Calculated properties

- TiTe4 in P4/mcc: r2SCAN+SOC calculated electronic band gap 0.0 eV
- KNaRu2O6 in C2/c, potassium-site strontium (Sr_K), 1 in 4: HSE06 (remark: not the ground state) a-axis lattice constant 7.987 Å, b 13.40 Å, c-axis length 7.032 Å, mean distance between the dopant and its 6 nearest neighbours 2.569 Å, per-atom volume change ΔV/V_0 -3.418 %
- D019 MoCo3, molybdenum-site titanium (Ti_Mo), 1 in 6: r2SCAN (remark: doubtful) net spin magnetic moment per cell 8.048 μ_B
- Pd5Au(100) surface in C2/m, 9.0 Å film: HSE12 mean density of states in a window of roughly ±0.2 eV centred on E_F 0.862 states/eV per atom
- In2GaAs2Sb in P-3m1, gallium-site aluminum (Al_Ga), 1 in 4: PBEsol energy of substitution -0.4 eV
- Fe7Co2 in P-3m1: PBEsol+SOC net magnetization 2.3 μB/atom
- RbZn2BO3Br2 in R32, bromine-site sulfur (S_Br), 1 in 8: HSE06 calculated largest gap near E_F 2.980 eV, calculated E_LUMO − E_HOMO 1.572 eV, net spin magnetic moment per cell 1 μ_B, largest atomic spin magnetic moment 0.526 μ_B; vs lab value: undoped RbZn2BO3Br2 (R32): optical gap 5.79 eV (UV absorption edge)
- Nb7S12 in C2/m: r2SCAN+D3(BJ) a-axis lattice constant 5.747 Å, b 9.955 Å, c-axis length 12.43 Å, crystal density 4.893 g/cc, mean nearest-neighbour distance 2.458 Å, lattice angle β of the conventional cell 98.88 °